Computed values

formula  symmetry  system  functional  remark  theoretical E$_{g}$ [eV]  experimental value
AlGaB2Sb3As  Pm  -  DFT-LDA  doubtful: the gap is so narrow that the bands may be crossed or inverted  0.02  -
TaRhFe  P63/mmc  -  HSE  -  0.00  -
Li$_{2}$Pd$_{3}$O$_{4}$  Immm  -  HISS  -  2.83  -
Sb$_{2}$S$_{2}$Se  R$\bar{3}$m  (0001)-plane biaxial strain: -2.25%, cell clamped out of plane  HSE06+D3  -  0.92  Sb2S2Se (alloy, Pnma): band gap = 1.42 eV (film, optical transmission)